Calculated properties

| compound | space group | case | theory | remark | result | lab value |
|---|---|---|---|---|---|---|
| cubic TmHg | Pm-3m, #221 | - | PBE+D3+U | - | maximum site-projected spin moment 1.381 μ_B | - |
| orthorhombic Fe2Pb2O7 | Ima2, #46 | - | DFT-r2SCAN | - | maximum site-projected spin moment 4.000 μ_B | - |
| MnNi2Cl6 | - | freestanding sheet | SCAN | - | maximum site-projected spin moment 4.508 μ_B | - |
| tetragonal CrN | I4/mmm, #139 | under uniaxial strain of +2% in the [001] direction, other dimensions fixed | DFT-PBEsol | - | maximum site-projected spin moment 2.194 μ_B; strain energy 5.961 meV atom⁻¹; σ_uniaxial (tensile > 0) 11.33 GPa | unstrained CrN (orthorhombic antiferromagnetic, Pnma): ordered moment 2.36 μB (for Cr, neutron diffraction) |
| monoclinic NaCrO2 | C2/m, #12 | - | revTPSS | - | maximum site-projected spin moment 2.729 μ_B | - |
| cubic Fe | Fm-3m, #225 | - | DFT-PBE | doubtful | maximum site-projected spin moment 0.000 μ_B | Fe (γ, Fm-3m): ordered moment 0.7 μB (for Fe, neutron diffraction) |
| triclinic BaSr3Cr4O12 | P1, #1 | - | PBE+U | - | maximum site-projected spin moment 2.080 μ_B | - |
| trigonal Ca3Fe2Ge4O14 | P321, #150 | - | DFT-r2SCAN | - | maximum site-projected spin moment 3.960 μ_B | - |